ordered AgIn0.5Ga0.5O2 [P2/c, #13] (2 + 2 superlattice) was studied in DFT-PBEsol, where its heat of formation equals -1.20 eV/atom.
Nb2Ta2C3 [R3m, #160] (4 + 4 superlattice) was studied in hybrid DFT (HSE06), where its heat of formation equals -0.76 eV/atom.
ZnBaO2 [R-3m, #166] was studied in RPA@r2SCAN, where its heat of formation equals -2.15 eV/atom.
Heusler Co2FeGe [Fm-3m, #225] was studied in DFT-PBEsol, where its heat of formation equals -0.18 eV/atom. As measured, it has a formation enthalpy of -46 kJ/mol (give or take 0.022, at 298 K, by direct synthesis calorimetry).
Sn2CdCa4 [R-3m, #166] was studied in DFT (r2SCAN), where its heat of formation equals -0.66 eV/atom.
ordered Ta0.5Nb0.5RuCoPt [Pmmm, #47] (1 + 1 superlattice) was studied in hybrid DFT (HSE06) (remark: doubtful: it includes the strain energy of another functional's geometry), where its heat of formation equals -0.35 eV/atom.
Ni2Rh4Sc2BC [P4/mmm, #123] (1 + 1 superlattice) was studied in OFR2 (remark: doubtful: it includes the strain energy of another functional's geometry), where its heat of formation equals -0.57 eV/atom.
Within SevenNet-l3i5 (machine-learned potential), Bi2NiRhSr [P4/nmm, #129] is found to have a heat of formation of -0.37 eV/atom.
Within TPSS, ordered Cs0.5K0.5BaSb [P-3m1, #164] (1 + 1 superlattice) is found to have a heat of formation of -0.84 eV/atom.
Within DFT-PBEsol, RuTaSi [P-6m2, #187] is found to have a heat of formation of -0.57 eV/atom.
Within RPA@r2SCAN, TiV2Mo [Immm] is found to have a heat of formation of -0.02 eV/atom.
Within PET-OMat-S (machine-learned potential), GaIr2Ge [Pmc21, #26] (1 + 1 superlattice) is found to have a heat of formation of -0.29 eV/atom.
Within mBEEF, Zr4C3S [Cmmm] (remark: doubtful: it includes the strain energy of another functional's geometry) is found to have a heat of formation of -1.12 eV/atom.
Within DFT (LDA), SnNiSr [C2/m, #12] (remark: doubtful: it includes the strain energy of another functional's geometry) is found to have a heat of formation of -0.46 eV/atom.
Within DFT-PBEsol, GaScLa2C [P4/mmm, #123] is found to have a heat of formation of -0.33 eV/atom.
HfAuGa [F-43m] was studied in RPA@r2SCAN, where its heat of formation equals -0.46 eV/atom.
Within DFT (r2SCAN), Ni2Au2Co [I4mm, #107] is found to have a heat of formation of 0.15 eV/atom.
Within r2SCAN+rVV10, Sn2Ge2SSe3 [Pm] (4 + 4 superlattice) is found to have a heat of formation of -0.35 eV/atom.
Mn2VSi [F-43m] was studied in rMS-RPBEl (remark: doubtful: it includes the strain energy of another functional's geometry), where its heat of formation equals -0.23 eV/atom.
Within DFT (r2SCAN), ZnCoSc [Imma, #74] is found to have a heat of formation of -0.25 eV/atom.
Within DFT (r2SCAN), Cu2BeSiS4 [Amm2, #38] is found to have a heat of formation of -0.66 eV/atom.
Pt3Pd3Nb2 [Pmmn, #59] (2 + 2 superlattice) was studied in BLYP (remark: doubtful: it includes the strain energy of another functional's geometry), where its heat of formation equals -0.48 eV/atom.
Within hybrid DFT (HSE06), La2AgPb [Fm-3m] is found to have a heat of formation of -0.56 eV/atom.
Within DFT (r2SCAN), MgCa3C [Pm-3m, #221] is found to have a heat of formation of 0.11 eV/atom.
LuScSe4 [P4mm] (1 + 1 superlattice) was studied in DFT-PBEsol, where its heat of formation equals -1.42 eV/atom.
TaNi3 [Pmmn] was studied in PET-OMat-S (machine-learned potential), where its heat of formation equals -0.36 eV/atom.
ordered Hf0.5Ti0.5W2N [P21/m, #11] (2 + 2 superlattice) was studied in hybrid DFT (HSE06), where its heat of formation equals -0.78 eV/atom.
Within RPA@r2SCAN, MnCrTi [I4mm, #107] is found to have a heat of formation of -0.14 eV/atom.
Within rMS-RPBEl, SnY [Cmcm, #63] (remark: doubtful: it includes the strain energy of another functional's geometry) is found to have a heat of formation of -0.85 eV/atom.
Within DFT (r2SCAN), Ni4W [Immm, #71] is found to have a heat of formation of 0.05 eV/atom.
Within DFT-PBEsol, ordered Mg0.75Zn0.25Se0.5S0.5 [Cmm2, #35] (1 + 1 superlattice) is found to have a heat of formation of -1.15 eV/atom.
AgCuAs2S2 [Pmc21, #26] (1 + 1 superlattice) was studied in DFT (r2SCAN), where its heat of formation equals -0.18 eV/atom.